Computed values

1. tetragonal La2Pd2In [P4/mbm]: DFT (r2SCAN) cell volume per atom 24.9 Å³/atom
2. hexagonal InGaS3 [P61], -1.5% [0001] uniaxial strain: PET-OMat-S (machine-learned potential) cell volume per atom 24.7 Å³/atom
3. tetragonal Sc2CuO4 [I4/mmm]: DFT (r2SCAN) cell volume per atom 10.6 Å³/atom
4. hexagonal HfZrCu2Ga2 [P-6m2], ordered P-6m2 structure with 75% unlike-atom pairs: r2SCAN+rVV10 cell volume per atom 16.1 Å³/atom
5. triclinic Ni6Au2Sn4BiSb [P1]: DFT (PBEsol) cell volume per atom 17.3 Å³/atom
6. γ-magnesium hydride, -1.6% [010] uniaxial strain: r2SCAN+D4 cell volume per atom 9.6 Å³/atom; vs experiment: unstrained MgH2 (P42/mnm): volume = 10.27 Å³/atom (diffraction)
7. monoclinic Cu2ZnSi2 [C2/m], (001) plane strained biaxially by -1%: MACE-MPA-0 (machine-learned potential) cell volume per atom 14.9 Å³/atom
8. trigonal HfPt2S3Se3 [P3m1]: SCAN+rVV10 cell volume per atom 21.0 Å³/atom
9. monoclinic Li2InGaSe2Te2 [C2]: DFT (PBEsol) cell volume per atom 27.4 Å³/atom
10. tetragonal Ta4VMn5 [P4/mmm], (001) plane strained biaxially by +2%: DFT (r2SCAN) cell volume per atom 14.1 Å³/atom
11. monoclinic Cu2B2S3Se [Pc], -1.5% [100] uniaxial strain: PET-MAD-S 1.6 (machine-learned potential) cell volume per atom 14.6 Å³/atom
12. trigonal Ga6TeSe2S3 [P3m1], +0.5% [1-100] uniaxial strain: HSE06+D3 cell volume per atom 24.5 Å³/atom
13. tetragonal ZrNbAg12Sb2 [I4/mmm]: DFT (r2SCAN) cell volume per atom 18.9 Å³/atom
14. trigonal Ir3CuAl6 [P3m1], (0001) plane strained biaxially by -1%: DFT (r2SCAN) cell volume per atom 15.2 Å³/atom
15. hexagonal Mo4AuGeC2 [P-6m2]: r2SCAN+SOC cell volume per atom 13.6 Å³/atom
16. tetragonal Ta8Ni [I4/mmm]: DFT (r2SCAN) cell volume per atom 17.2 Å³/atom
17. Ti5Ta [P-62m], +2.4% uniaxial strain along [0001]: PBEsol+SOC cell volume per atom 17.1 Å³/atom
18. cubic IrZn7 [Fm-3m]: DFT (r2SCAN) cell volume per atom 13.8 Å³/atom
19. CdCu8 [I4/mmm]: hybrid DFT (HSE06) cell volume per atom 12.9 Å³/atom
20. rhombohedral Ga3AlBSb5 [R3m]: r2SCAN+SOC cell volume per atom 26.8 Å³/atom
21. orthorhombic NbRh5 [Cmmm]: DFT (PBEsol) cell volume per atom 14.0 Å³/atom
22. HfZr2Ag [P4/mmm], -1% biaxial strain in the (110) plane: OFR2 cell volume per atom 20.7 Å³/atom
23. cubic Fe3Zn [Fm-3m]: optPBE-vdW cell volume per atom 12.2 Å³/atom
24. monoclinic gold monosulfide (AuS) [P21/c]: DFT (r2SCAN) cell volume per atom 20.8 Å³/atom